1. La2Bi (space group I4/mmm): r2SCAN meta-GGA density 7.845 g/cm³, mean distance to the nearest neighbour 3.372 Å, lattice constant a 4.706 Å, lattice constant c 18.61 Å, mean distance from La to its 5 nearest neighbours 3.384 Å
2. HfSiC2 (space group R3m), +0.5% biaxial strain in the (0001) plane: DFT (PBEsol) strain normal to the (0001) plane -0.265 %
3. O3-LiCoO2, -3% biaxial strain in the (10-10) plane: WC (remark: doubtful) hole mass (harmonic mean over directions) 3.643 m_e
4. B2NAs (space group P-4m2), -1% biaxial strain in the (001) plane: PET-OMat-S (machine-learned potential) volume 9.6 Å³/atom
5. β-brass (CuZn) (space group Pm-3m), at 8 GPa: RPBE density of states within about 0.2 eV of the Fermi level 0.249 states/eV per atom, mean Fermi velocity 13.49 10⁵ m/s, Drude plasma energy (mean over directions) 9.682 eV, resistivity times mean free path, ρλ (mean over directions) 7.137 10⁻¹⁶ Ω m²
6. Al6PN5 (space group P31m): DFT (PBE) electron effective mass 0.28 m_e
7. In2GaP3 (space group I-4m2): DFT (PBEsol) electron effective mass 0.07 m_e
8. GaBAs2 (space group R3m), +0.8% biaxial strain in the (0001) plane: PBE0@PBE calculated band gap 1.66 eV
9. PdCdF6 (space group R-3): DFT (PBEsol) (remark: without LO-TO splitting) highest zone-center phonon 581 cm-1
10. chalcopyrite LiGaSe2: DFT (PBEsol) static dielectric constant 8.7
11. NaNCO (space group R3m), -0.75% biaxial strain in the (0001) plane: DFT (PBEsol) electron effective mass 0.64 m_e
12. LaAuGe (space group P63mc), +1.5% biaxial strain in the (0001) plane: r2SCAN meta-GGA volume 24.2 Å³/atom [experiment: unstrained LaAuGe (P63mc): volume = 23.45 Å³/atom (diffraction)]
13. α-LiAlO2: DFT (PBEsol) hole mass (harmonic mean over directions) 1.765 m_e, shear modulus (Hill average) 107.2 GPa, Young's modulus (Hill average) 259.0 GPa, elastic constant C11 412.0 GPa, elastic constant C12 88.50 GPa
14. Sr2ZnN2 (space group I4/mmm), at 20 GPa: PET-OMat-S (machine-learned potential) volume 15.9 Å³/atom [experiment: Sr2ZnN2 (I4/mmm) at ambient pressure: volume = 19.24 Å³/atom (diffraction)]
15. Zn2STe (space group P-4m2): DFT (PBEsol) volume 23.3 Å³/atom
16. Be (space group P63/mmc): DFT (PBE) volume 7.9 Å³/atom [experiment: volume = 8.11 Å³/atom (diffraction)]